Simulation summary

Compound  Symmetry  Case  Functional  Remark  Result  experimental value
Sr2Ge4Te5S  C2/m, no. 12  -  hybrid DFT (HSE06)  -  enthalpy of formation -0.61 eV per atom  -
eta-AuSn4  Ccce, no. 68  -3% uniaxial deformation along [100]  DFT (PBEsol)  -  volume per atom 24.7 Å^3/atom  unstrained AuSn4 (Aea2): volume 24.84 Å³/atom (diffraction)
Ca3HgF8  Pm-3m, no. 221  -  TPSSh  doubtful: it includes the strain energy of another functional's geometry  formation energy referenced to the Fm-3m phases of CaF2 and HgF2 -0.037 meV/atom  -
Cu2ZnSnS2Te2  Fmm2  -  N12  -  lowest zone-center optical phonon frequency (negative if imaginary) 58.52 cm⁻¹  -